First-principles data

We ran optB88-vdW on rhombohedral AlCdSbSe (R3m, rhombohedral) and found that its V/N is 30 A^3/atom.
Measurements on PdY (phase not stated) find a formation enthalpy of -190 kJ/mol, or -0.984 eV/atom (298 K, high temperature calorimetry). When orthorhombic PdY (Cmcm, orthorhombic) is calculated with RPA@r²SCAN, the ΔE_f is -0.9 eV/atom.
When rhombohedral SnSc₂PbO₆ (R3, rhombohedral) is calculated with DFT-HSE06, the elastic-constant Debye temperature T_D is 444.5 K.
When tetragonal SnAuNiPd (I-4m2, tetragonal) is calculated with DFT-HSE06 (remark: doubtful: it includes the strain energy of another functional's geometry), the ΔE_f is -0.3 eV/atom.
Experimentally, KN3 (I4/mcm) has a highest zone-centre phonon of 2002 cm⁻¹ (infrared). We ran SG4 on tetragonal KN₃ (remark: without LO-TO splitting) and found that its highest phonon wavenumber at q = 0 (without LO–TO splitting) is 2180 1/cm.
We ran r²SCAN+rVV10 on orthorhombic Sn₂SSe (Pmn2₁, orthorhombic) and found that its D_calc is 5.566 g/cm3, its mean nearest-neighbour distance is 2.687 Å, its lattice constant a is 4.041 Å, its unit cell dimension b is 11.38 Å, its length of lattice vector c is 4.519 Å and its average distance between Se and its 3 nearest neighbours is 2.758 Å.
When trigonal TiSiC₂ (P3m1, trigonal) (at a pressure of 12 GPa) is calculated with DFT-HSE06, the calculated band gap E_g is 1.7 eV.
When trigonal Zr₃SSe₅ (P3m1, trigonal) is calculated with LDA+SOC (remark: doubtful: the gap is so narrow that the bands may be crossed or inverted), the calculated band gap E_g is 0.1 eV.
We ran DFT-r2SCAN on orthorhombic CuBa₂O₃ (Immm, orthorhombic) and found that its lattice constant a is 3.801 Å, its unit cell dimension b is 4.117 Å, its length of lattice vector c is 13.05 Å, its D_calc is 6.281 g/cm3 and its mean nearest-neighbour distance is 2.195 Å.
When rhombohedral CrMo₂TaO₆ (R3, rhombohedral) is calculated with DFT-PBEsol (remark: doubtful), the mean density of states in a window of roughly ±0.2 eV centred on E_F is 0.377 states/eV per atom, the spin polarization ratio near the Fermi energy is -13.07 %, the polycrystalline shear modulus in the Voigt-Reuss-Hill approximation is 86.83 GPa, the E_VRH is 231.4 GPa, the stiffness matrix element C11 is 265.8 GPa and the stiffness matrix element C12 is 170.8 GPa.
When cubic GaCoPdSc (F-43m, cubic) is calculated with DFT-PBEsol (remark: not the ground state), the V/N is 14 A^3/atom.
When cubic AuCu₄Lu (F-43m, cubic) is calculated with MACE-MPA-0 (machine-learned potential), the bulk elastic modulus is 114 GPa.
When rhombohedral ZnY₂GeO₆ (R-3, rhombohedral) is calculated with DFT-r2SCAN (remark: doubtful), the hole effective mass (harmonic mean over directions) is 1.614 m₀.
We ran SCAN on WC (Fm-3m) (on the lattice of TiC) and found that its mean density of states in a window of roughly ±0.2 eV centred on E_F is 0.488 states/eV per atom.
When orthorhombic AuAg (Pmma, orthorhombic) (cell parameters taken from PdAu) is calculated with DFT-r2SCAN, the mean nearest-neighbour distance is 2.807 Å and the Ag-site bond length averaged over the 12 nearest neighbours is 2.845 Å.
We ran HISS on ZnHg4SSeTe3 (Cm) (on the lattice of CdHg4SSeTe3) and found that its calculated band gap E_g is 0.3 eV.
We ran DFT (LDA) on monoclinic AgInSe₂ (P2/m, monoclinic) and found that its mean density of states in a window of roughly ±0.2 eV centred on E_F is 0.139 states/eV per atom.
We ran DFT-HSE06 on Cs2Na2HfTe4 (C222) (remark: doubtful) and found that its electron band mass is 1.18 m₀.
When PtAg3 (Pm-3m) (+3% uniaxial strain along [111]) is calculated with DFT-HSE06, the mean density of states in a window of roughly ±0.2 eV centred on E_F is 0.243 states/eV per atom, the strain energy E_s is 6.299 meV/atom and the uniaxial stress σ (positive in tension) is 4.235 GPa.
We ran DFT-PBEsol on triclinic LuNa₃BrCl₅ (P1, triclinic) and found that its aggregate shear-wave velocity V_S is 1.742 km s⁻¹ and its elastic-constant Debye temperature T_D is 194.5 K.
When rhombohedral LaSeF (R-3m, rhombohedral) is calculated with DFT-PBEsol, the V/N is 24 A^3/atom.
We ran DFT-r2SCAN on orthorhombic SnNbTi₂ (Cmcm, orthorhombic) and found that its mean density of states in a window of roughly ±0.2 eV centred on E_F is 0.847 states/eV per atom.
When orthorhombic Pd₄NbTa (Pmmm, orthorhombic) is calculated with DFT-r2SCAN, the calculated band gap E_g is 0.0 eV.
We ran DFT (LDA) on cubic NbInPb₂O₆ (Fm-3m, cubic) and found that its V/N is 13 A^3/atom.